DFT results

formula; symmetry; theory; result; experiment
CrVO4-type FePO4; -; DFT (r2SCAN); highest spin moment of any atom 4.183 Bohr magnetons; FePO4 (Pnma): ordered moment = 4.15 μB (for Fe, at 2 K, by neutron diffraction, on a powder)
K6ZnS4; P6_3mc; RPBE+D3(BJ); calculated E_gap 2.2 eV; -